We ran PBEsol on Na2MgSe2 (space group Ibam, no. 72) and found that its electron effective mass m* is 0.21 m_0. When SiSn (space group Fm-3m) (-0.75% biaxial strain in the (001) plane) is calculated with PBE, the wavenumber of the lowest-lying optical phonon at the Brillouin zone centre (negative if imaginary) is 177.4 1/cm. When Ti2CoSi (space group F-43m, no. 216) ((001) plane strained biaxially by -2%) is calculated with MACE-MPA-0 (machine-learned potential), the E(ε) − E(0) is 4.238 meV per atom and the direction-averaged in-plane stress σip (positive for tension) is -2.251 GPa. When InAlN2 (space group P-4m2, no. 115) (constrained to the GaAlN2 lattice) is calculated with HSE03, the calculated band-gap energy is 2.85 eV. Experimentally, Al0.5In0.5N (alloy, wurtzite, P63mc) has an optical gap of 2.56 eV (film, sputtered on sapphire, degenerate n-type 10^20-10^21 cm-3, Burstein-Moss shifted). When Sn5Si3 (space group P-43m) is calculated with PET-OMat-S (machine-learned potential), the formation enthalpy is 0.15 eV/atom. We ran GFN1-xTB (tight binding) on CSi3 (space group P3m1, no. 156) and found that its volume per atom is 16.3 A^3/atom. When LaThRu6B4 (space group P6/mmm, no. 191) ((10-10) plane strained biaxially by -1%) is calculated with PBEsol, the mean density of states in a window of roughly ±0.4 eV centred on EF is 0.693 states/eV per atom, the E(ε) − E(0) is 3.387 meV per atom and the direction-averaged in-plane stress σip (positive for tension) is -4.148 GPa. We ran HSE06 on a nanosheet of WMoS4 and found that its VBM depth below vacuum is 6.21 eV. We ran GFN1-xTB (tight binding) on a nanosheet of PtSSe and found that its mean density of states in a window of roughly ±0.2 eV centred on EF is 0.328 states/eV per atom. We ran WC on PtCuAl4 (space group Cmmm) (at 12 GPa) and found that its mean density of states in a window of roughly ±0.2 eV centred on EF is 0.321 states/eV per atom. When cubic perovskite CaFeO3 (space group Pm-3m) is calculated with MS2 (remark: doubtful: the k-mesh, or the interpolation on it, may be too coarse), the net spin moment is 0.69 μ_B/atom. When Mo2SSe2Te (space group P3m1, no. 156) is calculated with LDA, the calculated lowest direct bandgap is 0.890 eV. We ran LDA on SbNbSe4 (space group P-6m2, no. 187) and found that its volume per atom is 23.0 A^3/atom. When BaP2 (space group P6/mmm, no. 191) is calculated with PBE, the formation enthalpy is -0.68 eV/atom. We ran PBEsol on 2H-CuAlO2 (under an applied pressure of 8 GPa) (remark: without LO-TO splitting) and found that its highest Γ-point phonon frequency is 871 1/cm. When CuAlO2 (delafossite, R-3m) at ambient pressure is measured, the highest zone-centre phonon is 767 cm⁻¹ (powder, Raman spectroscopy). When GeSiCSn (space group P3m1, no. 156) ((0001) plane strained biaxially by +0.8%) is calculated with PBE, the E(ε) − E(0) is 1.638 meV per atom and the direction-averaged in-plane stress σip (positive for tension) is 1.694 GPa. We ran PBEsol on HfZrTi2O8 (space group Pmm2) and found that its volume per atom is 10.3 A^3/atom. When MnPtNi2 (space group Pmmm, no. 47) (uniaxial [001] strain of -0.5%) is calculated with PBE, the net spin moment is 1.25 μ_B/atom. When SrY2Si2 (space group P4mm) is calculated with PET-OMat-S (machine-learned potential), the G_VRH is 7.49 GPa, the VRH Young's modulus is 20.70 GPa, the elastic tensor component C11 is 63.80 GPa, the elastic tensor component C12 is 6.23 GPa, the elastic tensor component C13 is 21.80 GPa and the elastic tensor component C33 is 37.15 GPa. When cubic MnZrF6 (space group Fm-3m) is calculated with PBE, the volume per atom is 17.9 A^3/atom. We ran PBE on CoNiGeSi (space group Pmc2_1, no. 26) ((100) plane strained biaxially by -2.25%) and found that its mean density of states in a window of roughly ±0.2 eV centred on EF is 0.296 states/eV per atom, its E(ε) − E(0) is 3.857 meV per atom and its direction-averaged in-plane stress σip (positive for tension) is -2.416 GPa. We ran PBE on MgCuOS (space group Pmmm, no. 47) (remark: doubtful) and found that its mean density of states in a window of roughly ±0.2 eV centred on EF is 0.305 states/eV per atom. When ZrNbSi2 (space group Pmmm, no. 47) (under an applied pressure of 2.5 GPa) is calculated with PBEsol, the wavenumber of the lowest-lying optical phonon at the Brillouin zone centre (negative if imaginary) is 44.58 1/cm. When Ba2PtH6 (space group Cmce) is calculated with HSE06@PBE, the calculated lowest direct bandgap is 2.465 eV.